crystal & space group & system & method & result & measured \\
\hline
InAu7O4 & C2/m & - & DFT (PBEsol) & average electron effective mass 0.38 m0 & - \\
Rb2SeBr6 & Fm-3m & using the K2SeBr6 cell parameters & DFT (PBEsol) & calculated minimum vertical band gap 1.894 eV & - \\
cubic BaZrO3 & Pm-3m & initial space group: Pm-3m & DFT-LDA & heat of formation -3.68 eV atom⁻¹ & formation enthalpy = -1779 kJ/mol (cubic perovskite, powder, 298.15 K, bomb calorimetry) \\
InGaAl2O6 & R3 & -3.6% biaxial strain in the (0001) plane & SCAN & average electron effective mass 0.35 m0 & - \\